Computed values

Compound; Symmetry; System; Functional; Remark; Result; observed
Cu2Mo2O7(001); P-1, no. 2; on: cation; r2SCAN+U; -; "adsorption energy of CO on a metal or metalloid ion -1.08 eV; adsorption energy of H2O on a metal or metalloid ion -0.57 eV; adsorption energy of CO on a metal or metalloid ion less that of H2O -0.51 eV"; -
Ac2MoO6(112); I4_1/acd, no. 142; -; r2SCAN meta-GGA; -; surface energy 0.69 J/m2; -
Cs2Pd3Te4(001); Fmmm, no. 69; -; r2SCAN+rVV10; -; surface energy 0.16 J/m2; -
Cd2SbN3; Cmc2_1, no. 36; -; r2SCAN+rVV10; -; calculated band gap 0.17 eV; -
Ti2NbN4(0001); P-3m1, no. 164; -; r2SCAN meta-GGA; -; adsorption energy of whole H2O in r2SCAN -0.22 eV; -
Lu2BiO2; P-3m1, no. 164; -; r2SCAN+rVV10; -; "shear modulus 33 GPa; Young's modulus 90 GPa"; -
BiCdZnO2(PO4); Pnma, no. 62; -; DFT (PBEsol); -; calculated band gap 2.64 eV; -
BaGd7Sc8O15F; Cm, no. 8; -; r2SCAN meta-GGA; -; volume 18.0 Å³/atom; -
CoRh4Cd2SiB2; P4/mbm, no. 127; -; r2SCAN meta-GGA; -; formation energy -0.42 eV/atom; -
MgZr2N3(001); I4/mmm, no. 139; -; r2SCAN meta-GGA; -; work function 2.30 eV; -
SmRuGe; Pnma, no. 62; -; r2SCAN meta-GGA; -; bulk modulus 124 GPa; -
RbNaCdTe2; Cmc2_1, no. 36; -; r2SCAN+rVV10; -; volume 34.2 Å³/atom; -
Al2GeO4F2; P4_2/mnm, no. 136; -; r2SCAN meta-GGA; -; volume 9.2 Å³/atom; Al2GeO4F2 (Pnma): volume = 10.11 Å³/atom (302 K, diffraction)
Ruddlesden–Popper SrPr2Al2O7; -; -; r2SCAN+rVV10; -; "density-of-states mass of the electrons 0.59 mₑ; density-of-states mass of the holes 3.14 mₑ; electrons' least distance to the next band, among the states near their edge 1.65 eV; electron mass in the lightest direction 0.54 mₑ; electron mass in the heaviest direction 0.81 mₑ; distance from the electrons' edge to the other spin's 0.00 eV"; -
K2TaNbO6(101); P4mm, no. 99; -; r2SCAN meta-GGA; -; surface energy 1.21 J/m2; -
BaSr3Ga2Nb2O12; P4/nmm, no. 129; -; r2SCAN meta-GGA; -; bulk modulus 176 GPa; -
Li2Fe3Ni18B6(0001); R-3m, no. 166; -; r2SCAN meta-GGA; on the FeNi6 side of (0001), with the saddle 0.25 eV below the gas; barrier to splitting gaseous H2O in r2SCAN 0.00 eV; -
Sn14RuTe13; R-3, no. 148; -; DFT (PBEsol); -; formation energy -0.20 eV/atom; -
MgPtCd; F-43m, no. 216; -; r2SCAN meta-GGA; -; "shear modulus 20.3 GPa; Young's modulus 56.3 GPa"; -
Mg3ZnN; Pm-3m; -; r2SCAN meta-GGA; -; calculated band gap 0.00 eV; -
CsSrHf6N9; C2, no. 5; -; r2SCAN meta-GGA; -; formation energy -1.67 eV/atom; -
Cu5Mg9BeAl5Te20; I-4, no. 82; -; HSE06 hybrid DFT; -; calculated band gap 2.64 eV; -
Nd4O5Se; P-3m1; -; HSE06 hybrid DFT; 4f levels left out; calculated band gap 3.25 eV; -
LiHgI3; P1, no. 1; -; r2SCAN+rVV10; -; formation energy -0.72 eV/atom; -
Sc15VRu8OsPt7(201); Cm, no. 8; -; r2SCAN meta-GGA; -; surface energy 2.02 J/m2; -
Ba4La2Cu4Ta2O17; P4/mmm, no. 123; -; r2SCAN meta-GGA; -; mass that the first step gives off as O2 0.9 %; -
HgBe4Te5; I-4, no. 82; -; r2SCAN meta-GGA; -; bulk modulus 55 GPa; -
V4Mo3Tc(105); I4/mmm, no. 139; -; r2SCAN meta-GGA; -; surface energy 3.31 J/m2; -
Sc7Ga(AsO4)8; I-42m; (001) surface; r2SCAN meta-GGA; -; surface energy 1.72 J/m2; -
KTi3C2O2; R-3m; -; r2SCAN meta-GGA; -; volume 11.2 Å³/atom; -
SnS; I-4, no. 82; -; r2SCAN+rVV10; -; volume 27.9 Å³/atom; SnS (Pnma): volume = 24.19 Å³/atom (diffraction)
Y8Co4PdSi4I7; R3m; -; r2SCANh; -; calculated band gap 0.00 eV; -